| compound | symmetry | system | functional | result | observed |
|---|---|---|---|---|---|
| CoCu4In | F-43m, #216 | - | PBEsol+DMFT | largest paramagnetic-state d-shell local moment at long times 1.300 μ_B; largest instantaneous d-electron local moment 1.733 μ_B; effective mass enhancement 3.744 | - |
| Ca2SnO4 | Fddd | - | MACE-MPA-0 (machine-learned potential) | volume 16 Å^3/atom | Ca2SnO4 (Pbam): volume 13.02 Å³/atom (diffraction) |
| Cr5Te6Se2 | C2/m, #12 | - | GGA-PBEsol | formation energy from the elements -0.2 eV atom⁻¹ | - |
| In2Ga2SSe3 | Pm, #6 | -1.2% biaxial strain in the (001) plane | rev-vdW-DF2 | electron band mass 0.12 m_0 | - |
| Mg2Hf2Mn | I4/mmm, #139 | - | PET-OMat-S (machine-learned potential) | lowest zone-center optical phonon frequency (negative if imaginary) 51.82 1/cm | - |
| brownmillerite Sr2In2O5 | Ima2, #46 | -1.6% biaxial strain in the (100) plane | PBE0 | theoretical Eg^dir 2.949 eV | - |
| ordered SnS0.6Te0.4 | Immm, #71 | - | GGA-PBEsol | volume 27 Å^3/atom | - |
| L12 ScPd3 | Pm-3m, #221 | - | HSE12s | DOS within ~0.4 eV of EF 0.358 states/eV per atom | - |
| InPbI3 | Cmcm, #63 | - | LAK | reciprocal of the direction-averaged inverse hole effective mass 1.195 m_0 | - |
| KH2PO3S | Cm, #8 | +1% biaxial strain in the (001) plane | GGA-PBEsol | lattice parameter along the a axis 6.555 Å; unit-cell edge length b 6.317 Å; lattice parameter c 5.883 Å; ρ_calc 2.201 g/cm3; average nearest-neighbor distance ⟨dNN⟩ 1.505 Å; minimum first-shell coordination distance d_min of H 1.056 Å | KH2PO3S (Cm): a = 6.549, b = 6.317, c = 5.894 Å (293 K, X-ray diffraction, on the paper's own axes) |
| Ge3Se2Te | P2/m, #10 | - | PET-OMAD-S (machine-learned potential) | lowest zone-center optical phonon frequency (negative if imaginary) -96.04 1/cm | - |
| RuIrCo | P3m1, #156 | - | GGA-PBEsol | total magnetic moment per atom 0.5 μB/atom | - |
| SrMnAs2 | I4/mmm, #139 | at 1.5 GPa | HSE06 hybrid DFT | largest on-site spin moment 3.899 μ_B | - |
| PbZn4Te5 | I-4m2, #119 | - | HSE06 hybrid DFT | theoretical Eg^dir 1.957 eV | - |
| ordered Hf0.5Zr0.5Co2 | F-43m, #216 | - | GGA-PBEsol | bulk modulus B0 214 GPa | - |
| ordered Hf0.5Ti1.5Sn | P-3m1, #164 | - | r2SCAN meta-GGA | theoretical bandgap energy 0.0 eV | - |